Calculated properties

orthorhombic SnSe (space group Pnma, no. 62) by HSE06 hybrid DFT → calculated bandgap 1.02 eV [measured: band gap 0.9 eV (orthorhombic GeS type)]
YSi2NbO8 (space group I-4, no. 82) by AM05 → calculated bandgap 2.70 eV
AlScN2 (space group P-3m1, no. 164) by HSEsol → calculated bandgap 1.26 eV
Ga3Ti2Hf3 (space group P63/mcm, no. 193), +2.4% equibiaxial strain in (0001) by r2SCAN meta-GGA → calculated bandgap 0.00 eV
FeLi2Te2 (space group P-4m2, no. 115), +0.5% equibiaxial strain in (001) by r2SCAN meta-GGA (remark: not the ground state; doubtful: so small a gap may close between the k-points) → calculated bandgap 0.03 eV
GeSiC2 (space group P-6m2, no. 187), -1% uniaxial deformation along [0001] by vdW-DF-cx → calculated bandgap 1.17 eV
AlBP2 (space group R3m, no. 160) by HSE03 → calculated bandgap 0.94 eV
CuPt-type GaInAs2 by HSEsol → calculated bandgap 0.39 eV [measured: Ga0.5In0.5As (alloy, F-43m): band gap 0.72 eV (polycrystal, 300 K, direct, n = 5e16 to 2.5e18 cm-3, photoconductivity)]
HgCd2Mg2S5 (space group R3m, no. 160), -2.25% uniaxial deformation along [0001] by HSE06 hybrid DFT → calculated bandgap 1.97 eV
SnZr2Hf2S10 (space group P-3m1, no. 164), +0.75% equibiaxial strain in (0001) by GGA-PBEsol → calculated bandgap 0.74 eV
HfZr4C2N3 (space group R-3m), +3.6% uniaxial strain along [0001], other dimensions held by r2SCAN+rVV10 → calculated bandgap 0.00 eV
Mo2S3Se (space group R3m, no. 160) by GFN1-xTB (tight binding) (remark: doubtful: it relaxed to a cell whose proportions differ from the given one's by over 8%) → calculated bandgap 0.74 eV [measured: Mo2S3Se (alloy, P63/mmc): optical gap 1.79 eV (1 layer, photoluminescence)]